Calculations on ZrTi3O8 (P2) (at 10 GPa) with GFN1-xTB (tight binding) (remark: doubtful: it relaxed to a cell whose proportions differ from the given one's by over 8%; without LO-TO splitting) yield a top optical phonon of 755 cm-1. In experiments on unstrained MgF2 (P42/mnm), the highest zone-centre phonon is 515 cm⁻¹ (polarized Raman scattering at room temperature). With PBEsol, we obtain for rutile MgF2 (P42/mnm) (-1% biaxial strain in the (001) plane) (remark: without LO-TO splitting) a top optical phonon of 520 cm-1.